First-principles data

24R-SiC (R3m) / LDA / mean atomic volume 10.3 Å^3/atom [experiment: volume 10.37 Å³/atom (24-layer polytype, diffraction)]
Sc2AgGeN4 (P-6m2) / PET-MAD-S 1.6 (machine-learned potential) / c44 69.57 GPa / polycrystalline Poisson's ratio ν (Hill average) 0.382
TaW4 (Fmmm) / EAM (force field) / lowest Γ-point phonon frequency excluding acoustic modes (imaginary reported as negative) 69.21 cm⁻¹
Ga3InTe4 (P3m1) / PBE+D4 / formation energy from the elements -0.27 eV per atom